First-principles data

HSE03 run on NpBr₃ (neptunium tribromide) (space group P6₃/m) finished: average volume per atom = 30 Å3/atom [experiment: volume 29.73 Å³/atom (diffraction)]
OFR2 run on AuYOS (space group Cmme) finished: average volume per atom = 17 Å3/atom
PBEsol run on ZrTiO4 (space group I41md), at 9 GPa finished: average volume per atom = 11 Å3/atom
r2SCAN run on AlGa₅B₂N₈ (space group P3m1), at a pressure of 6 GPa finished: average volume per atom = 10 Å3/atom